Calculated properties

When Au6Ag (P4/mmm, #123) is calculated with r2SCAN+rVV10, the DOS within ~0.2 eV of EF is 0.228 states/eV per atom.
We ran r²SCAN on YRuO3 (Pnma, #62) (+2.4% biaxial strain parallel to (010)) and found that its net magnetization is 0.2 μB/atom.
We ran r²SCAN on Na3BiS4 (I-43m, #217) and found that its me* is 0.65 m_e.
When Li2SiO3 (Cmc21) is calculated with r²SCAN, the cell volume per atom is 10 A^3/atom. Measurements on it find a volume of 9.84 Å³/atom (diffraction).
We ran HSE on Zn5Se2Te3 (I-4m2, #119) and found that its min. optical phonon freq. at Γ (imag. as negative) is 45.08 cm⁻¹.
We ran DFT-LDA on Cu3AsTe2Se2 (C2, #5) (remark: doubtful: it includes the strain energy of another functional's geometry) and found that its ΔHf is 0.0 eV atom⁻¹.
We ran HSE on Be4CdTe5 (I-4m2, #119) and found that its calculated VBM–CBM gap is 2.5 eV.
We ran GGA-PBEsol on TiZrSnC (P6_3mc, #186) and found that its min. optical phonon freq. at Γ (imag. as negative) is 68.78 cm⁻¹, its ρab (phonon-limited, 300 K) is 13.16 μΩ·cm, its phonon-limited resistivity along the c axis at 300 K is 27.39 μΩ·cm, its electron-phonon coupling constant λ is 0.293 and its conduction-electron mean free path at 300 K is 9.734 nm.
We ran GGA-PBEsol on Sc2AuGa3 (P3m1, #156) and found that its c33 is 135.2 GPa, its c44 is 68.29 GPa, its ν (Hill average) is 0.255, its longitudinal wave speed cL in a polycrystal is 4.750 km/s, its aggregate shear-wave velocity VS is 2.724 km/s and its θD from the mean sound velocity is 344.7 K.
We ran HSE on CsInRuH6 (P312, #149) and found that its calculated minimum vertical band gap is 3.358 eV, its arithmetic mean of the Voigt and Reuss shear moduli is 13.29 GPa, its aggregate Young's modulus Y (VRH) is 35.88 GPa, its c11 is 94.48 GPa, its c12 is 47.03 GPa and its c13 is 10.56 GPa.
When SrCaCdAsSb (Cmc2_1, #36) (+1% axial strain in the [100] direction) is calculated with GGA-PBEsol, the min. optical phonon freq. at Γ (imag. as negative) is 48.38 cm⁻¹.
We ran r²SCAN on BaNbNiAs2 (I-4m2, #119) and found that its ρab (phonon-limited, 300 K) is 107.5 μΩ·cm, its phonon-limited resistivity along the c axis at 300 K is 197.0 μΩ·cm, its electron-phonon coupling constant λ is 0.591 and its conduction-electron mean free path at 300 K is 1.869 nm.
We ran r²SCAN on InAl4As4Bi (R3m) and found that its harmonic average of the effective mass of holes over crystal directions is 0.170 m_e.
We ran r²SCAN on Sc3PdNi2 (P4/mmm) and found that its cell length a is 3.185 Å, its lattice parameter c is 9.669 Å, its ρ_calc is 6.074 g/cm^3 and its average nearest-neighbor distance is 2.747 Å.
We ran DFT-LDA on NaAgCdSiTe4 (I-4) and found that its harmonic average of the effective mass of holes over crystal directions is 0.467 m_e.
We ran r2SCAN+D3(BJ) on Mg2CuInSe4 (I-42m, #121) and found that its calculated VBM–CBM gap is 1.1 eV.
We ran r2SCAN+D3(BJ)-ATM on BaZnO2 (Cmcm, #63) and found that its static dielectric constant is 17.
We ran LC-ωPBE on CsRbSr2Bi2 (P4mm) and found that its cell volume per atom is 48 A^3/atom.
We ran HISS+SOC on LaPd5P (P4/mmm, #123) and found that its cell volume per atom is 17 A^3/atom.
When Mg2STe (P3m1, #156) (+0.75% biaxial strain parallel to (0001)) is calculated with PET-OMAD-S (machine-learned potential), the min. optical phonon freq. at Γ (imag. as negative) is 57.88 cm⁻¹.
We ran TPSS on Ag2B2S3Se (C2, #5) and found that its cell volume per atom is 17 A^3/atom.
We ran GGA-PBEsol on Co3Ag2Ni (C2/m, #12) and found that its ρ_calc is 9.927 g/cm^3, its average nearest-neighbor distance is 2.502 Å, its cell length a is 8.571 Å, its lattice parameter b is 2.621 Å, its lattice parameter c is 7.350 Å and its angle between the a and c axes of the conventional cell is 113.9 degrees.
We ran r²SCAN on BaLa3Pd (I4mm, #107) and found that its ρ_calc is 5.545 g/cm^3, its average nearest-neighbor distance is 2.975 Å, its cell length a is 5.917 Å, its lattice parameter c is 11.30 Å and its d_avg (La site to first-shell neighbours) is 2.945 Å.
When Mo2WRuCN (C2, #5) is calculated with SOGGA, the DOS within ~0.4 eV of EF is 0.635 states/eV per atom and the ΔE_mix vs. Imm2 Mo3RuCN and Imm2 W3RuCN is 9.909 meV per atom.
We ran rVV10 on TiPt4Al3 (I4/mmm, #139) and found that its ΔHf is -0.9 eV atom⁻¹.
When Ti3Mo3Au2 (R32) is calculated with WC, the DOS within ~0.2 eV of EF is 1.033 states/eV per atom.
We ran GGA-PBEsol on hexagonal WC (+3% biaxial strain parallel to (11-20)) and found that its min. optical phonon freq. at Γ (imag. as negative) is 504.0 cm⁻¹.
We ran r²SCAN on Na3TaSe3S (Cm, #8) (remark: without LO-TO splitting) and found that its highest optical phonon frequency at Γ is 413 cm⁻¹.
We ran r2SCAN+D3(BJ)-ATM on Sc2SiSe (R-3m, #166) and found that its ΔHf is -1.4 eV atom⁻¹.
When B2PSb (R3m, #160) (+2% [11-20] uniaxial strain, lateral dimensions fixed) is calculated with M06-SX, the calculated minimum vertical band gap is 1.546 eV.
When Ba2GaSn (Amm2) is calculated with SevenNet-l3i5 (machine-learned potential), the ΔHf is -0.6 eV atom⁻¹.
We ran TM on VGeAs (I4mm, #107) (remark: doubtful: the cell isn't fully relaxed) and found that its ΔHf is -0.4 eV atom⁻¹.